| crystal | symmetry | case | functional | remark | result | experimental value |
|---|---|---|---|---|---|---|
| Mn3Sn2 | Pnma, #62 | - | HSE12 | - | density of states within about 0.4 eV of the Fermi level 0.277 states/eV per atom; spin polarisation near the Fermi level -0.72 %; largest spin moment on one atom 4.450 μB | ordered moment 2.3 μB (powder, for Mn, neutron diffraction at low temperature) |
| Cu2SnTe3 | Cc, #9 | [001] axis strained by -3%, remaining dimensions unchanged | r2SCAN | - | density of states within about 0.4 eV of the Fermi level 0.173 states/eV per atom; energy relative to the unstrained cell 7.575 meV/atom; uniaxial stress, positive in tension -2.730 GPa | - |
| ZrFeOs2B2 | Cmmm, #65 | ferromagnetic alignment | HSE06 | - | density of states within about 0.4 eV of the Fermi level 0.264 states/eV per atom; spin polarisation near the Fermi level 17.29 %; largest spin moment on one atom 2.391 μB | - |
| Zr4Ni4LiAg | P4/m, #83 | - | SOGGA | - | density of states within about 0.4 eV of the Fermi level 0.754 states/eV per atom | - |
| VCoGe | Pnma, #62 | - | LDA | doubtful: the average over energy may be far from the value at the Fermi level itself, and can even change the other way | density of states within about 0.4 eV of the Fermi level 0.923 states/eV per atom | - |
| C14 Laves phase TaCo2 | - | under biaxial strain of +1% in the (0001) plane | WC | - | density of states within about 0.4 eV of the Fermi level 1.450 states/eV per atom | - |
| Co3Ni3GeSi5 | Pmm2, #25 | -1.5% biaxial strain parallel to (001), zero out-of-plane strain | PBEsol | - | density of states within about 0.4 eV of the Fermi level 0.406 states/eV per atom; spin polarisation near the Fermi level -18.11 %; largest spin moment on one atom 0.461 μB; energy relative to the unstrained cell 7.482 meV/atom; mean in-plane stress, positive in tension -7.243 GPa | - |
| TiMo3As8 | Pm, #6 | - | MS2 | - | density of states within about 0.4 eV of the Fermi level 0.416 states/eV per atom | - |
| Mg3Y2Lu2Co2 | C2/m, #12 | C2/m-ordered, unlike-pair fraction 42% | PBEsol | - | density of states within about 0.4 eV of the Fermi level 0.898 states/eV per atom; energy relative to the P2/m order -6.413 meV/atom | - |
| Cd5Ir6Al | Immm | - | N12 | - | density of states within about 0.4 eV of the Fermi level 0.859 states/eV per atom | - |
| Co3Zn2B2 | Cmmm, #65 | AFM, alternating (100) planes | HSE06 | - | density of states within about 0.4 eV of the Fermi level 0.207 states/eV per atom; largest spin moment on one atom 1.829 μB; energy relative to the ferromagnetic start 24.61 meV per Co atom | - |
| Ta4ZrTe10 | R3m, #160 | - | rVV10 | - | density of states within about 0.4 eV of the Fermi level 0.727 states/eV per atom | - |
| ordered Ta0.25Nb0.75S2 | Imm2, #44 | P = 4.5 GPa | r²SCAN+D3(BJ) | - | density of states within about 0.4 eV of the Fermi level 0.644 states/eV per atom | - |
| Zr2OsCo | R-3m, #166 | - | HISS | not the ground state | density of states within about 0.4 eV of the Fermi level 0.373 states/eV per atom; largest spin moment on one atom 1.858 μB | - |
| Fe6CoNi5 | P2/m, #10 | P = 3 GPa | r2SCAN | - | density of states within about 0.4 eV of the Fermi level 0.654 states/eV per atom; spin polarisation near the Fermi level -59.20 %; largest spin moment on one atom 2.827 μB | - |
| Mn3GaVSe8 | R3m, #160 | +1% biaxial strain parallel to (0001), zero out-of-plane strain | PBEsol | doubtful | density of states within about 0.4 eV of the Fermi level 0.500 states/eV per atom; spin polarisation near the Fermi level -17.00 %; largest spin moment on one atom 2.421 μB; energy relative to the unstrained cell 1.055 meV/atom; mean in-plane stress, positive in tension 1.038 GPa | - |
| Ti3TaC3 | Cmcm | +1.6% biaxial strain in the (010) plane | HSEsol+SOC | - | density of states within about 0.4 eV of the Fermi level 0.303 states/eV per atom | - |
| Mn3P | I-4, #82 | +0.8% [001] uniaxial strain | r2SCAN | - | density of states within about 0.4 eV of the Fermi level 0.586 states/eV per atom; spin polarisation near the Fermi level -20.31 %; largest spin moment on one atom 3.435 μB | - |
| Hf4Fe3Pt | Pmmm | spins ferromagnetic | r2SCAN | - | density of states within about 0.4 eV of the Fermi level 0.614 states/eV per atom; spin polarisation near the Fermi level 9.16 %; largest spin moment on one atom 1.448 μB | - |
| PdNi6Ag2In3 | P3m1, #156 | - | r2SCAN | - | density of states within about 0.4 eV of the Fermi level 0.768 states/eV per atom | - |
| ScIn2S4 | Imma, #74 | shear strain of +4.5% between the [100] and [001] directions | LDA | - | density of states within about 0.4 eV of the Fermi level 0.401 states/eV per atom | - |
| Nb4O5 | P42/nmc, #137 | - | MGGAC | - | density of states within about 0.4 eV of the Fermi level 0.275 states/eV per atom | - |
| Fe2Pd8Ga | C2/m, #12 | - | vdW-DF | - | density of states within about 0.4 eV of the Fermi level 0.709 states/eV per atom; spin polarisation near the Fermi level -47.69 %; largest spin moment on one atom 3.117 μB | - |
| CuF2 | Pa-3 | - | PBEsol | - | density of states within about 0.4 eV of the Fermi level 0.491 states/eV per atom; spin polarisation near the Fermi level -88.77 %; largest spin moment on one atom 0.723 μB | CuF2 (P21/c): ordered moment 0.75 μB (for Cu, at 1.9 K, by neutron diffraction, on a powder) |